rock-salt PbSe (001) surface (Fm3̄m), thickness t = 12.4 Å | PBE | E_vac − E_CBM 3.50 eV; vs experiment: PbSe (Fm-3m): electron affinity = 4.2 eV
AlBN₂ (112̄0) surface (R3m), thickness t = 4.3 Å | PBEsol | E_vac − E_CBM 4.01 eV
ordered In₀.₅Ga₀.₅S₀.₅Se₀.₅ (P6₃mc), ultrathin sheet, 1L nanosheet | r2SCAN+D3(BJ) (remark: doubtful) | E_vac − E_CBM 3.77 eV
wurtzite SiGe (P63mc), (10-10) surface, 6.8 Å film, hydrogen-capped | PBEsol | E_vac − E_CBM 3.56 eV
B₂CSe (R3m), ultrathin sheet, N = 2 layers | LDA (remark: doubtful) | E_vac − E_CBM 4.01 eV
Al₅InSe₄S₂, ultrathin sheet | HSE06@PBE (remark: doubtful) | E_vac − E_CBM 3.37 eV
CdZn2SSe2 (P3m1), (11-20) surface, 6.0 Å film | PBEsol+D3 | E_vac − E_CBM 3.54 eV
GeS, V(Ge)× in a sheet, supercell size: 32 atoms | r2SCAN (remark: doubtful) | E_vac − E_CBM 5.15 eV
TiO2 (P6222), (11-20) surface, 9.5 Å film | HSE06 | E_vac − E_CBM 3.74 eV; vs experiment: TiO2 (rutile, P42/mnm): electron affinity = 4 eV
KCl (001) surface, thickness t = 15.6 Å | PBE+D3(BJ) | E_vac − E_CBM 1.15 eV; vs experiment: KCl (Fm-3m): electron affinity = 0.4 eV
ordered Sn₀.₅Ge₀.₅S₀.₅Se₀.₅ (112̄0) surface (R3m), thickness t = 8.0 Å | PBE | E_vac − E_CBM 3.67 eV
orthorhombic ZnGeN₂ (100) surface (Pna2₁), thickness t = 8.2 Å | rSCAN | E_vac − E_CBM 4.29 eV
chalcopyrite MgSnAs₂ (110) surface, thickness t = 8.7 Å | PBEsol+D3(BJ) | E_vac − E_CBM 4.29 eV
MgO (Fm-3m), (110) surface, 13.4 Å film | HSE06@PBE | E_vac − E_CBM 2.25 eV; vs experiment: MgO (Fm-3m): electron affinity = 1 eV
BaTe, (110) thin film, ≈10-Å-thick layer | PBEsol | E_vac − E_CBM 2.58 eV
BiSbTe3 (P2/m), sheet, 1 layer | LDA | E_vac − E_CBM 4.52 eV
wurtzite CdSe (101̄0) surface (P6₃mc), thickness t = 3.7 Å | PBEsol | E_vac − E_CBM 3.89 eV; vs experiment: CdSe (wurtzite, P63mc): electron affinity = 4.95 eV (300 K)
CsCl, (001) film, about 14 Å thick | PBEsol | E_vac − E_CBM 1.09 eV
Sc₂AlN₃ (001) surface (Immm), thickness t = 9.2 Å | vdW-DF2 | E_vac − E_CBM 2.43 eV
orthorhombic BaCeO₃ (001) surface (Pnma), thickness t = 6.2 Å | r2SCAN | E_vac − E_CBM 2.66 eV
GaAs (110) surface, thickness t = 10.2 Å | LDA | E_vac − E_CBM 4.40 eV; vs experiment: electron affinity = 4.07 eV (single crystal, (110) face, photoelectric threshold minus gap)
ordered In₀.₄Ga₀.₄Al₀.₂P (010) surface (Imm2), thickness t = 7.9 Å | PBEsol | E_vac − E_CBM 4.22 eV
AlSb (F-43m), (110) surface, 17.5 Å film | RPBE | E_vac − E_CBM 4.17 eV; vs experiment: electron affinity = 3.6 eV ((110) face, photoelectric threshold minus the band gap)
B1 ZnO (110) surface, thickness t = 9.0 Å | PBEsol+D3(BJ) | E_vac − E_CBM 4.84 eV; vs experiment: ZnO (wurtzite, P63mc): electron affinity = 4.35 eV